DFT results

Task: estimate the r2SCAN result for LaAlSi2 (lanthanum aluminum silicide) (P-3m1).
Answer: V/N 22 Å³ per atom
In experiments on LaAlSi2 (P-3m1), the volume is 21.80 Å³/atom (diffraction).

Q: What does r2SCAN give for ScMnGe2 (Pbam)?
A: The V/N is 17 Å³ per atom.

Q: What does r2SCAN give for InZr4N3 (indium zirconium nitride) (P6_3/mmc)?
A: The V/N is 15 Å³ per atom.

Task: estimate the r2SCAN result for ordered ZnSe0.8S0.2 (R3m).
Answer: V/N 22 Å³ per atom

Q: What does r2SCAN give for SrReO4 (strontium rhenium oxide) (Pbcn)?
A: The V/N is 15 Å³ per atom.

Task: estimate the r2SCAN result for intermetallic Co2Al3 (I4/mmm).
Answer: V/N 12 Å³ per atom

Q: What does r2SCAN give for intermetallic Co3Sn7 (Im-3m)?
A: The V/N is 19 Å³ per atom.

Task: estimate the r2SCAN+U result for K2CeMnO4 (P2/m).
Answer: V/N 16 Å³ per atom

Task: estimate the r2SCAN result for Sr3InP3 (strontium indium phosphide) (Pnma).
Answer: V/N 28 Å³ per atom
In the lab, it shows a volume of 27.47 Å³/atom (diffraction).

Q: What does r2SCAN+rVV10 give for Sn2Te3 (tin telluride) (P-31m)?
A: The V/N is 38 Å³ per atom.

Task: estimate the r2SCAN result for intermetallic LaMg2Ni (Cmcm).
Answer: V/N 22 Å³ per atom
Experimentally, LaMg2Ni (Cmcm) has a volume of 22.75 Å³/atom (diffraction).

Task: estimate the r2SCAN result for Na2SrO2 (P-3m1).
Answer: V/N 15 Å³ per atom